Calculated properties

Tb2CoSi2 (C2/m) by DFT (PBE) → formation energy -0.7 eV atom⁻¹
SnGa4Se7 (Pc), -1% uniaxial strain along [001] by DFT (PBEsol) → calculated bandgap energy 1.6 eV; vs observed: unstrained SnGa4Se7 (Pc): band gap = 2.55 eV